We ran DD-RSH-CAM on NaLiZrSe3 [C2/m, monoclinic] (+0.8% (001) biaxial strain) and found that its theoretical minimum direct energy gap is 2.520 eV.
When Ca2PtSe [P4/mmm, tetragonal] is calculated with DD-RSH-CAM, the theoretical minimum direct energy gap is 1.673 eV.
We ran B3PW91 on Rb2GeF4Br2 [I4/mmm, tetragonal] (+0.75% (100) biaxial strain) and found that its theoretical minimum direct energy gap is 5.765 eV.
We ran DFT (LDA) on ZrSnC2 [P3m1, trigonal] and found that its theoretical minimum direct energy gap is 1.391 eV.
We ran GLLB-SC on Ba2CdSe2F2 [P-4m2, tetragonal] and found that its theoretical minimum direct energy gap is 3.530 eV.
When AlB4N5 [I-4m2, tetragonal] is calculated with GW (G0W0@r²SCAN), the theoretical minimum direct energy gap is 5.335 eV.
We ran DFT-r2SCAN on B3N2P [I-4m2, tetragonal] ((110) plane strained biaxially by +1.5%, remaining dimensions unchanged) and found that its theoretical minimum direct energy gap is 1.995 eV.
We ran DFT-HSE06 on Ca2Ta2O7 [Cmcm] (at 20 GPa) and found that its theoretical minimum direct energy gap is 4.484 eV.
When MgCu2GeTe3Se [Cm] is calculated with r²SCAN0, the theoretical minimum direct energy gap is 1.940 eV.
We ran DFT-HSE06 on wurtzite CdTe [P6_3mc, hexagonal] (under uniaxial strain of +1% in the [0001] direction) and found that its theoretical minimum direct energy gap is 1.496 eV, its strain energy is 0.602 meV atom⁻¹ and its axial stress under uniaxial loading (tensile positive) is 0.546 GPa. When CdTe (P63mc) is measured, the band gap is 1.47 eV (film, UV-Vis absorption).
We ran rev-vdW-DF2 on YAgTe2 [P2/m] and found that its theoretical minimum direct energy gap is 1.073 eV.
When ZrTi2Ni3Si3 [P3m1, trigonal] is calculated with DFT-HSE06, the theoretical minimum direct energy gap is 1.430 eV.
We ran HSE12 on Ta3NbCo4Ge4 [P-43m, cubic] and found that its theoretical minimum direct energy gap is 2.191 eV.
We ran DFT-HSE06 on zinc-blende GaSb [F-43m] (+1.2% shear strain between [001] and [110]) and found that its theoretical minimum direct energy gap is 0.771 eV. As measured, unstrained GaSb (zincblende, F-43m) has a band gap of 0.7 eV (300 K).
When Al5P2As2Sb [Imm2, orthorhombic] is calculated with DFT-HSE06, the theoretical minimum direct energy gap is 1.288 eV.
We ran DFT-r2SCAN on Ba2CN2Br2 [C2/m, monoclinic] (-1% (001) biaxial strain) and found that its theoretical minimum direct energy gap is 4.511 eV.
When Cs2AgYCl6 [Fm-3m, cubic] is calculated with B3PW91, the theoretical minimum direct energy gap is 6.096 eV.
We ran DFT-HSE06 on Tl2PdHgF6 [C2/m, monoclinic] and found that its theoretical minimum direct energy gap is 3.128 eV.
When ordered Cd0.5Zn0.5Se [I-42d, tetragonal] is calculated with M06, the theoretical minimum direct energy gap is 2.382 eV. Experimentally, Cd0.5Zn0.5Se (alloy, F-43m) has a band gap of 2.1 eV (experimental value quoted from Adachi's 2009 compilation).
When CsKRbIrH6 [F-43m] is calculated with DFT-HSE06, the theoretical minimum direct energy gap is 4.399 eV.
We ran DFT-r2SCAN on LaScO3 [P-6m2, hexagonal] (keeping the LaYO3 lattice) and found that its theoretical minimum direct energy gap is 2.294 eV. As measured, unstrained LaScO3 (Pnma) has a band gap of 6.0 eV (onset of optical conductivity).
When WMoS3Se [P3m1, trigonal] (pressurized to 1 GPa) is calculated with GFN1-xTB (tight binding) (remark: doubtful: it relaxed to a cell whose proportions differ from the given one's by over 8%), the theoretical minimum direct energy gap is 0.874 eV.
When alpha-Al4SiC4 (+1.5% (0001) biaxial strain) is calculated with DD-PBE0, the theoretical minimum direct energy gap is 2.632 eV. Experimentally, unstrained Al4SiC4 (hexagonal wurtzite-type Al4SiC4, P63mc) has a smallest direct gap of 3.2 eV (phase modulated spectroscopic ellipsometry).
We ran DFT-HSE06 on B4N3P [Cm, monoclinic] (-0.5% (001) biaxial strain) and found that its theoretical minimum direct energy gap is 2.024 eV.
We ran DD-RSH-CAM on Zn2SnSe4 [I-4, tetragonal] (pressurized to 1.5 GPa) and found that its theoretical minimum direct energy gap is 2.081 eV.
When GaBiO4 [Cmmm, orthorhombic] is calculated with DFT-HSE06, the theoretical minimum direct energy gap is 0.771 eV.
When Al2B4N3P3 [C222] (+3% uniaxial strain along [100]) is calculated with vdW-DF2, the theoretical minimum direct energy gap is 1.040 eV.
When Mg2Nb2Se7 [C2/m, monoclinic] is calculated with DFT-r2SCAN, the theoretical minimum direct energy gap is 0.545 eV.
We ran HSE06+D3 on Sb2S2Se [R-3m, rhombohedral] and found that its theoretical minimum direct energy gap is 1.039 eV. Measurements on Sb2S2Se (alloy, Pnma) find a band gap of 1.42 eV (film, optical transmission).
We ran HSE12 on AlPbO3 [P-31m, trigonal] (under uniaxial strain of +1% in the [11-20] direction) and found that its theoretical minimum direct energy gap is 1.778 eV.
We ran evGW0@r²SCAN on Al2ZrO5 [Cmcm, orthorhombic] (-1% (001) biaxial strain) and found that its theoretical minimum direct energy gap is 7.571 eV.
We ran DD-RSH-CAM on ordered Mg0.5Hg0.5Se [P3m1, trigonal] and found that its theoretical minimum direct energy gap is 1.321 eV.